Calculated properties

| compound | space group | theory | volume per atom [Å^3/atom] | experiment |
|---|---|---|---|---|
| monoclinic InPdPt | C2/m | PET-OMat-S (machine-learned potential) | 17.1 | - |
| monoclinic Mo2ZnMgO8 | P2 | hybrid DFT (HSE06) | 10.9 | - |
| hexagonal Al6AgCu3Sc2 | P-6m2 | PET-OMAD-S (machine-learned potential) | 16.0 | - |
| orthorhombic InSc2Y3N6 | Cmmm | DFT (r2SCAN) | 13.3 | - |
| monoclinic Ge2Bi2Se5 | Cm | PET-MAD-S 1.6 (machine-learned potential) | 28.1 | - |
| orthorhombic Hg4CdS2Se3 | Imm2 | DFT (PBEsol) | 27.3 | - |
| orthorhombic Fe2Ca2P2CN | Imma | r2SCAN+rVV10 | 13.9 | - |
| monoclinic NbTaS4 | Pm | optPBE-vdW | 20.3 | - |
| monoclinic Ag3Au2Mg2 | C2/m | PET-OMAD-S (machine-learned potential) | 17.0 | - |
| hexagonal NbNiP2 | P6_3/mmc | r2SCAN+rVV10 | 13.9 | NbNiP2 (Pnma): volume = 13.78 Å³/atom (diffraction) |
| orthorhombic B2NP | Pmn2_1 | DFT (r2SCAN) | 8.7 | - |
| CuSn2 | Fm-3m | PET-OMat-S (machine-learned potential) | 22.9 | - |
| ScAg2O4 | I41/a | DFT (r2SCAN) | 11.6 | - |
| Ag2SiTe3 | Cmc21 | hybrid DFT (HSE06) | 30.6 | - |
| GaAl4N5 | I-4 | DFT (r2SCAN) | 10.6 | - |
| WCo2Ni | I4/mmm | PET-OMat-S (machine-learned potential) | 11.8 | - |